Simulation summary

PBEsol gives γ-triphosphorus pentanitride (-3.6% uniaxial deformation along [001]) (remark: without LO-TO splitting) a highest zone-center phonon of 1162 cm⁻¹.
PET-MAD-S 1.6 (machine-learned potential) gives trigonal B3Al3N5P (space group P3m1, No. 156) (remark: without LO-TO splitting) a highest zone-center phonon of 1192 cm⁻¹.
PBEsol gives trigonal Al5InN6 (space group P31m, No. 157) (remark: without LO-TO splitting) a highest zone-center phonon of 751 cm⁻¹.
PET-OMat-S (machine-learned potential) gives orthorhombic FeTeSe (space group Pmn21, No. 31) (+1.5% uniaxial deformation along [010]) (remark: without LO-TO splitting) a highest zone-center phonon of 271 cm⁻¹.
PET-MAD-S 1.6 (machine-learned potential) predicts that SiGe7 (space group Amm2) (+2% uniaxial strain along [010]) (remark: without LO-TO splitting) has a highest zone-center phonon of 379 cm⁻¹.
PET-OMAD-S (machine-learned potential) predicts that LiAgIn2Se4 (space group I-4) (remark: without LO-TO splitting) has a highest zone-center phonon of 336 cm⁻¹.
EAM (force field) predicts that rhombohedral FeCo2Pt4 (space group R-3m, No. 166) (remark: without LO-TO splitting) has a highest zone-center phonon of 247 cm⁻¹.
PET-OMAD-S (machine-learned potential) gives orthorhombic In2GaAlP4 (space group Pmm2, No. 25) (remark: without LO-TO splitting) a highest zone-center phonon of 407 cm⁻¹.
PBE+D3(BJ) predicts that 1T-hafnium diselenide (-3% equibiaxial strain in (0001), other strain components zero) (remark: without LO-TO splitting) has a highest zone-center phonon of 233 cm⁻¹.
PET-MAD-S 1.6 (machine-learned potential) predicts that TiAl3-type TaGa3 (remark: without LO-TO splitting) has a highest zone-center phonon of 228 cm⁻¹.
PBE predicts that tetragonal zirconium oxide (space group P42/nmc, No. 137) ([001], [100] shear strain component = +4.5%) (remark: without LO-TO splitting) has a highest zone-center phonon of 627 cm⁻¹. When unstrained ZrO2 (tetragonal, P42/nmc) is measured, the highest zone-centre phonon is 648 cm⁻¹ (powder, Raman spectroscopy).
PET-MAD-S 1.6 (machine-learned potential) predicts that NaCl-type lanthanum phosphide (constrained to the LaSe lattice) (remark: without LO-TO splitting) has a highest zone-center phonon of 169 cm⁻¹.
PET-OMAD-S (machine-learned potential) gives Cu2O (space group Pn-3m) (remark: without LO-TO splitting) a highest zone-center phonon of 652 cm⁻¹. When Cu2O (Pn-3m) is measured, the highest zone-centre phonon is 605 cm⁻¹ (cuprite, single crystal, infrared reflectance with Kramers-Kronig transformation).
PET-OMat-S (machine-learned potential) gives trigonal YZn2Si2 (space group P-3m1, No. 164) (remark: without LO-TO splitting) a highest zone-center phonon of 304 cm⁻¹.
PET-OMat-S (machine-learned potential) predicts that a nanosheet of indium monoselenide (remark: without LO-TO splitting) has a highest zone-center phonon of 214 cm⁻¹.
r²SCAN+rVV10 gives t-tellurium (1.5 GPa) (remark: without LO-TO splitting) a highest zone-center phonon of 135 cm⁻¹. When Te (hexagonal (trigonal) tellurium, P3121) at ambient pressure is measured, the highest zone-centre phonon is 141.1 cm⁻¹ (Raman).
PBEsol gives orthorhombic Al4AsSb3 (space group Amm2, No. 38) (remark: without LO-TO splitting) a highest zone-center phonon of 348 cm⁻¹.
LDA gives B2 ScAl (space group Pm-3m, No. 221) (-1.2% equibiaxial strain in (001)) (remark: doubtful: differences from other cells or methods may come from unequal k-meshes, smearings or other settings; without LO-TO splitting) a highest zone-center phonon of 299 cm⁻¹.
GFN1-xTB (tight binding) predicts that tetragonal In2PAs (space group P-4m2, No. 115) (remark: without LO-TO splitting) has a highest zone-center phonon of 327 cm⁻¹.
rigid-ion Morse (force field) predicts that trigonal MgZnO2 (space group P3m1, No. 156) (+3% equibiaxial strain in (11-20), other strain components zero) (remark: without LO-TO splitting) has a highest zone-center phonon of 593 cm⁻¹.
PBEsol predicts that orthorhombic barium titanium oxide (-0.8% equibiaxial strain in (001)) (remark: without LO-TO splitting) has a highest zone-center phonon of 527 cm⁻¹. In experiments on unstrained BaTiO3 (Amm2), the highest zone-centre phonon is 532 cm⁻¹ (Raman scattering).
SevenNet-l3i5 (machine-learned potential) gives HgCdSeTe (space group Pmm2) (remark: without LO-TO splitting) a highest zone-center phonon of 161 cm⁻¹.
PET-OMat-S (machine-learned potential) predicts that cubic Al3GaN4 (space group Pm-3m, No. 221) (16 GPa) (remark: without LO-TO splitting) has a highest zone-center phonon of 725 cm⁻¹.
MACE-MPA-0 (machine-learned potential) predicts that WO3 (space group P4/nmm) (-4.5% biaxial strain in the (110) plane, other dimensions held) (remark: doubtful; without LO-TO splitting) has a highest zone-center phonon of 1151 cm⁻¹.